DFT results

With PBEsol, we obtain for CdZr2Mo (P4/mmm) (remark: doubtful) an average vF of 3.615 10⁵ m/s.

Calculations on InHfTi2N4 (P2/m) (+2.25% shear strain between [001] and [010]) with PBEsol yield a near-Fermi-level density of states (DOS, window half-width ≈ 0.2 eV) of 0.464 states/eV per atom, a strain energy per atom of 2.469 meV per atom and a shear component of the stress tensor of 3.277 GPa.

With WC, we obtain for Mg3Hg3Se4Te2 (P3m1) a calculated band gap of 0.00 eV.

Calculations on CrCu2ZnN (P4/mmm) with r²SCAN (remark: doubtful) yield a formation enthalpy of 0.07 eV per atom.

Calculations on Ti3W3Al2C4 (P3m1) (-0.8% uniaxial strain along [0001]) with r²SCAN yield a ⟨ε⊥⟩ of 0.206 %.

Calculations on ZrIr2Pd (P4/mmm) with PET-OMAD-S (machine-learned potential) yield a minimum optical phonon frequency ω_min at the Γ point (imaginary modes negative) of 125.3 cm⁻¹.

Calculations on a sheet of SnGeTe4 with r²SCAN yield an average nearest-neighbor distance of 2.853 Å, a thickness d from the bottommost to the topmost atom of 3.521 Å, a length of lattice vector a of 3.947 Å, a unit-cell parameter b of 6.987 Å and an average Te-site bond length (3 nearest neighbors) of 2.882 Å.

With HSE06, we obtain for N-Nb2O5 (-3.6% biaxial strain in the (001) plane, other dimensions held) a calculated min. direct gap of 3.729 eV, a strain energy per atom of 49.78 meV per atom and a mean in-plane stress σ∥ (positive = tensile) of -15.47 GPa. In the lab, unstrained Nb2O5 (orthorhombic, Pbam) shows a band gap of 3.5 eV.

With PBEsol, we obtain for hcp Al (P63/mmc) (-1.6% uniaxial strain along [0001]) a near-Fermi-level density of states (DOS, window half-width ≈ 0.2 eV) of 0.422 states/eV per atom and an average vF of 14.56 10⁵ m/s.

With r²SCAN, we obtain for CoGe (P63/mmc) a near-Fermi-level density of states (DOS, window half-width ≈ 0.2 eV) of 0.523 states/eV per atom.

Calculations on In3Al2P2Sb3 (R3m) with SOGGA yield a V/N of 28.4 Å3/atom.

Calculations on Ag2GeS3 (Cmc21) (-3.6% uniaxial strain along [010]) with r²SCAN yield a V/N of 22.1 Å3/atom. Experiment gives unstrained Ag2GeS3 (Cmc21) a volume of 22.06 Å³/atom (diffraction).